compound & space group & case & functional & remark & result & experiment \\
\hline
ScBiSe3 & R3m & - & vdW-DF2 & - & calculated widest gap near the Fermi level 1.225 eV; calculated gap between filled and empty levels 1.225 eV & - \\
RuCs$_2$Cl$_6$ & Fm$\bar{3}$m & (110) surface, 14.3 Å film & r²SCAN+D3(BJ) & - & ionization potential 5.94 eV & - \\
C2 Ru1 U2 & I4/mmm & - & DFT-PBEsol & - & density of states within about 0.4 eV of the Fermi level 1.593 states/eV per atom; spin polarisation near the Fermi level 7.29 %; largest spin moment on one atom 0.117 μB & - \\
CaSn2O4 & Imma & As substituting for Sn (2-fold site), 25% As & DFT (r2SCAN) & - & net spin moment of the cell 1 μB; largest spin moment on one atom 0.199 μB & - \\
Hf3Al2 & - & (100) film, about 11 Å thick, with Ga for the outermost Al & DFT-PBEsol & - & mean distance to the nearest neighbour 2.741 Å; height between the outermost atoms 10.18 Å; distance from a replaced site to the nearest atom of the rest of the film 2.618 Å & - \\
NbTi$_3$Ge$_8$ & C222 & neutral germanium vacancy (V$_{Ge}$) (next to 5 Ge, 1 Nb and 4 Ti), 24-atom cell, from the pure elements & rev-vdW-DF2 & doubtful: it includes the strain energy of another functional's geometry & formation energy 1.41 eV & - \\
Sc$_5$As$_4$Se & I4/m & neutral scandium vacancy (V$_{Sc}$) (next to 4 As and 2 Se), 30-atom cell, from the pure elements & DFT (r2SCAN) & - & formation energy 3.70 eV & - \\
Sc2ZrS3 & P63/mmc & neutral Zr vacancy, 36-atom cell & optPBE-vdW & - & density of states within about 0.4 eV of the Fermi level 0.517 states/eV per atom & - \\
ZnNiPt$_2$ & I4/mmm & - & TM & - & density of states within about 0.2 eV of the Fermi level 0.882 states/eV per atom; mean Fermi velocity 2.958 10⁵ m/s; spin polarisation near the Fermi level -64.23 %; largest spin moment on one atom 0.888 μB & - \\
SrCF & C2/m & - & vdW-DF3-opt1 & - & electron effective mass 0.89 m_e & - \\
orthorhombic CuGeO$_3$ & - & platinum substituting for copper (Pt$_{Cu}$), 1 in 6 & HISS & not the ground state & calculated widest gap near the Fermi level 3.731 eV; calculated gap between filled and empty levels 3.731 eV; net spin moment of the cell 5 μB; largest spin moment on one atom 0.810 μB & undoped CuGeO3 (orthorhombic chain germanate, Pmma): band gap = 3.5 eV (optical absorption) \\
2H-VSe$_2$ & - & sheet, 3 layers & DFT (LDA) & doubtful: the smearing may have much effect on the result & density of states within about 0.2 eV of the Fermi level 0.685 states/eV per atom; spin polarisation near the Fermi level -19.10 %; largest spin moment on one atom 0.640 μB; magnetocrystalline anisotropy (positive for an easy axis) -0.123 meV/atom; magnetocrystalline anisotropy per area of the film (positive for an easy axis) -1.796 mJ/m²; orbital moment of the most magnetic element -0.006 μB & - \\